A freestanding sheet of WSeTe (both in-plane lattice constants changed by +1%) was studied in r²SCAN+rVV10, where its calculated minimum direct band gap equals 1.493 eV.

Within PBE0@PBE, LuCs3Cl3Br3 (R3m) (P = 1.5 GPa) is found to have a calculated minimum direct band gap of 6.533 eV.

Within HSE06 hybrid DFT, dibarium silicide (Fm-3m) (-1.5% (001) biaxial strain) is found to have a calculated minimum direct band gap of 0.197 eV.

Mg4HfTiSe8 (P2221) was studied in HSE06 hybrid DFT, where its calculated minimum direct band gap equals 1.566 eV.

Within r2SCAN meta-GGA, Ti2BaSrO6 (P4/mmm) is found to have a calculated minimum direct band gap of 2.445 eV. Experimentally, Ti2BaSrO6 (alloy, Pm-3m) has a smallest direct gap of 3.96 eV (film, optical transmittance).

Within GW (G0W0@LDA), cubic perovskite BTO is found to have a calculated minimum direct band gap of 3.330 eV. In experiments on it, the band gap is 3.41 eV (thermal gap from high-temperature equilibrium conductivity (above 600 C), conductivity minimum vs PO2).

Within vdW-DF-cx, In3Cu5O4 (C2) (+2% biaxial strain in the (001) plane, other dimensions held) is found to have a calculated minimum direct band gap of 0.215 eV.

Mg2SSe (P-4m2) (+1.6% axial strain along [001] at fixed cross-section) was studied in PBE0, where its calculated minimum direct band gap equals 4.438 eV.

PtZrS4 (P2/m) was studied in HSE06 hybrid DFT, where its calculated minimum direct band gap equals 1.692 eV.

HfAl2SrO6 (P4/mmm) was studied in GW (G0W0@PBE), where its calculated minimum direct band gap equals 4.392 eV.

W2S3Te (P3m1) was studied in GW (G0W0@PBEsol), where its calculated minimum direct band gap equals 1.527 eV.

In2SeS (Pmn21) was studied in GW (G0W0@PBE), where its calculated minimum direct band gap equals 2.300 eV.

Al2GaInS6 (Pm) was studied in PBE0@PBE, where its calculated minimum direct band gap equals 3.309 eV.

Zr3HfS8 (Pmm2) was studied in r²SCAN0, where its calculated minimum direct band gap equals 2.709 eV.

HfGeSiO6 (P2) was studied in GGA-PBEsol, where its calculated minimum direct band gap equals 4.420 eV.

Within GGA-PBEsol, cubic STO (Pm-3m starting model) is found to have a calculated minimum direct band gap of 2.167 eV. As measured, it has a smallest direct gap of 3.75 eV (perovskite, ellipsometry).

ZnSn2MgO4 (I4mm) was studied in HSE06@PBE, where its calculated minimum direct band gap equals 2.284 eV.

PbGeO2 (P4/nmm) was studied in r2SCAN meta-GGA, where its calculated minimum direct band gap equals 1.861 eV.

A freestanding sheet of germanium monosulfide (both in-plane lattice constants changed by -1.2%) was studied in HSE06@PBE, where its calculated minimum direct band gap equals 1.885 eV.

Zr2SrBaO6 (Amm2) was studied in GGA-PBEsol, where its calculated minimum direct band gap equals 3.439 eV.

CdCl2 (R-3m) was studied in HSE06@PBE, where its calculated minimum direct band gap equals 4.949 eV. In experiments on it, the band gap is 6.4 eV (single crystal, near-normal-incidence reflectance).

yttrium scandate (P2/m) was studied in rSCAN, where its calculated minimum direct band gap equals 4.433 eV.

GeSi2N4 (Pm) (-1.5% uniaxial strain along [100]) was studied in HSE06@PBE, where its calculated minimum direct band gap equals 5.406 eV.

GeSi5 (C2/m) (-1.5% uniaxial strain along [001]) was studied in GFN1-xTB (tight binding), where its calculated minimum direct band gap equals 0.488 eV.

PbHfBa2O6 (P4/mmm) (uniaxial [001] strain of -1.2%) was studied in r²SCAN+SOC, where its calculated minimum direct band gap equals 1.334 eV.

Within WC, hexagonal WSi2 (P6222) (+2% biaxial strain in the (11-20) plane) (remark: doubtful: the gap is so narrow that the bands may be crossed or inverted) is found to have a calculated minimum direct band gap of 0.610 eV.

smithsonite (ZnCO3) (R-3c) (+1.5% biaxial strain in the (0001) plane) was studied in GW (G0W0@PBE), where its calculated minimum direct band gap equals 7.048 eV.

Within DFT-LDA, PbSiC2 (R3m) is found to have a calculated minimum direct band gap of 0.705 eV.

Zn4Mg4S5Se3 (R3m) (-2% (0001) biaxial strain) was studied in GGA-PBEsol, where its calculated minimum direct band gap equals 1.783 eV.

Within GW (G0W0@PBE), hexagonal barium chloride (uniaxial [0001] strain of -3%) is found to have a calculated minimum direct band gap of 6.540 eV.

Within DFT-LDA, AlIn2Sb3 (P3m1) is found to have a calculated minimum direct band gap of 0.241 eV.

Within GGA-PBEsol, beta-silicon nitride (+3.6% axial strain along [11-20] at fixed cross-section) is found to have a calculated minimum direct band gap of 4.370 eV. When unstrained Si3N4 (γ, spinel, Fd-3m) is measured, the band gap is 5.05 eV.